Simulation summary

Calculations on CuSbS (Pnma) (on the lattice of CuSbSe) with HSE06 hybrid DFT yield a calculated bandgap of 0.78 eV. With B3LYP, we obtain for GaNaRb2I4 (P2/m, monoclinic) (at 4 GPa) a calculated bandgap of 4.05 eV. Calculations on V2Ni3 (I4/mmm) (on the lattice of V2Pd3) with r2SCAN meta-GGA yield a calculated bandgap of 0.00 eV. With LMBJ, we obtain for Mg3Hf2TiIr3Al3 (Imm2) (+1.5% biaxial strain in the (001) plane) a calculated bandgap of 1.06 eV. With vdW-DF-cx, we obtain for HfNb2TiN2 (Pm) a calculated bandgap of 0.00 eV. With HSE06 hybrid DFT, we obtain for Sc4N3 (Pm-3m, cubic) a calculated bandgap of 0.00 eV. Calculations on Y5Ge2O12 (C2/m, monoclinic) with GGA-PBEsol yield a calculated bandgap of 0.00 eV. With rVV10, we obtain for cinnabar (HgS) (P3221, trigonal) (+1.6% biaxial strain in the (11-20) plane, other dimensions held) a calculated bandgap of 1.21 eV. Experimentally, unstrained HgS (hexagonal, P3121) has a band gap of 2.0 eV (300 K). Calculations on NiMgO2 (I41/amd, tetragonal) (+2% biaxial strain in the (001) plane) with PBEsol+DMFT (remark: not the ground state) yield a calculated bandgap of 4.69 eV. With HSEsol, we obtain for Rh3La2Ge (R-3m, rhombohedral) (-3% biaxial strain in the (0001) plane) a calculated bandgap of 0.00 eV. Calculations on SrSeO4 (I41/amd, tetragonal) with GW (G0W0 from HSE06) yield a calculated bandgap of 7.61 eV. With GGA-PBEsol, we obtain for In2AsN (P4/mmm, tetragonal) (at 2 GPa) a calculated bandgap of 0.00 eV. Calculations on Zn3HgCd2Se6 (P3m1, trigonal) (on the lattice of Cd2HgZn3S6) with r2SCAN+SOC yield a calculated bandgap of 0.98 eV. Calculations on bct Si (I4/mmm, tetragonal) (at 6 GPa) with r2SCAN+rVV10 (remark: doubtful: the gap is so narrow that the bands may be crossed or inverted) yield a calculated bandgap of 0.13 eV. In the lab, Si (Fd-3m) at ambient pressure shows a band gap of 1.17 eV (indirect). With SCAN+rVV10, we obtain for ZnSnSe2 (P63mc, hexagonal) a calculated bandgap of 0.35 eV. Calculations on SnGa2Te (I-42d, tetragonal) with HSEsol+SOC yield a calculated bandgap of 0.52 eV. Calculations on Ru2Ta2CN3 (Pmm2, orthorhombic) with HSE12s yield a calculated bandgap of 0.00 eV. With r2SCAN meta-GGA, we obtain for Sc5InYN7 (R3m) a calculated bandgap of 0.65 eV. Calculations on Zn2SiO4 (I-42m, tetragonal) (at 12 GPa) with r2SCAN meta-GGA yield a calculated bandgap of 3.58 eV. When Zn2SiO4 (willemite, R-3) at ambient pressure is measured, the band gap is 5.4 eV. With HISS, we obtain for kesterite SnZnCu2Se4 (I-4, tetragonal) (+4.5% shear strain between [110] and [001]) a calculated bandgap of 1.33 eV. In experiments on unstrained SnZnCu2Se4 (tetragonal (kesterite or stannite), I-4), the band gap is 0.93 eV (300 K, spectroscopic ellipsometry). Calculations on Al2SrS4 (I422, tetragonal) (+1.6% biaxial strain in the (110) plane, other dimensions held) with GW (G0W0 from r2SCAN) yield a calculated bandgap of 5.57 eV. Calculations on Mg3NSb (Pm-3m, cubic) (-0.8% biaxial strain in the (001) plane) with HSE06 hybrid DFT yield a calculated bandgap of 1.38 eV. In the lab, Mg3NSb (Pm-3m) shows a smallest direct gap of 1.3 eV (film, 295 K, optical absorption onset). With SCAN, we obtain for RhZrAs (F-43m, cubic) a calculated bandgap of 1.41 eV. With mTASK, we obtain for Ni2PtMo (Pmm2, orthorhombic) a calculated bandgap of 0.00 eV.